| formula | space group | case | expt. | functional | remark | result |
|---|---|---|---|---|---|---|
| cubic scandium sesquioxide | - | geometry: r2SCAN | band gap = 6.0 eV (approximate) | G0W0 and the Bethe-Salpeter equation, for the lowest exciton, which may be dark or indirect | - | computed optical bandgap (Eg^opt) 5.97 eV |
| BaCu2GeS4 | P3121, No. 152 | - | band gap = 2.49 eV (UV-vis diffuse reflectance) | r2SCANh | - | computed smallest direct band-gap energy Eg,dir 2.28 eV |
| Ba4B11O20F | Cmc21 | - | - | PBE0 | - | ΔEf -2.8 eV per atom |
| YAG (yttrium aluminium garnet) | - | at the r2SCAN+D4 geometry | refractive index = 1.833 (garnet, single crystal, at 589 nm, synthetic) | r²SCAN | of the electrons alone, at long wavelengths | index of refraction (n) 1.84; Δn 0.000 |
| demicheleite-(Br) (bismuth thiobromide) | - | - | formation enthalpy = -168.2 kJ/mol (powder, 298 K, decomposition pressure measurements) | optB88-vdW | - | ΔEf -0.6 eV per atom |
| rock-salt ZrC | Fm-3m | - | bulk modulus = 223.1 GPa | HSE06 | - | incompressibility 238 GPa |
| B1 caesium fluoride | - | - | - | revPBE | - | computed smallest direct band-gap energy Eg,dir 5.46 eV |
| RbTbSe2 | R-3m, No. 166 | at the r2SCAN+rVV10 geometry | - | r2SCANh | 4f levels left out | computed energy gap 2.8 eV |
| rock-salt titanium(III) nitride | Fm-3m, No. 225 | - | - | revPBE | without LO-TO splitting | highest optical phonon frequency at Γ 493 cm-1 |
| pyrochlore yttrium dititanate | Fd-3m, No. 227 | - | - | r²SCAN | without LO-TO splitting | highest optical phonon frequency at Γ 785 cm-1 |
| TaFe2 | P63/mmc | - | a = 4.827, c = 7.838 Å (C14, 298 K) | revPBE+D3 | - | a 4.710 Å; unit-cell parameter c 7.766 Å |
| CsCeCdSe3 | Cmcm, No. 63 | at the r2SCAN+rVV10 geometry | band gap = 2.4 eV (orthorhombic) | r2SCAN0 | - | computed smallest direct band-gap energy Eg,dir 4.07 eV |